Computed values

PBEsol predicts that fluorine incorporated on the oxygen sublattice (F<sub>O</sub>) (site 1 of 3) in MgZn<sub>2</sub>O<sub>3</sub> (magnesium zinc oxide) (Cc) (1 in 18) has a calculated widest gap near the Fermi level of 1.351 eV and a calculated gap between filled and empty levels of 0.000 eV. When MgZn2O3 (alloy, P63mc) is measured, the band gap is 3.99 eV (film, optical transmission).
HSE06 predicts that a neutral phosphorus-on-nitrogen antisite (P<sub>N</sub>) (site 2 of 2) in Ga<sub>2</sub>Al<sub>2</sub>N<sub>3</sub>P (Cmm2) (32-atom cell) has a calculated widest gap near the Fermi level of 0.472 eV and a calculated gap between filled and empty levels of 0.472 eV.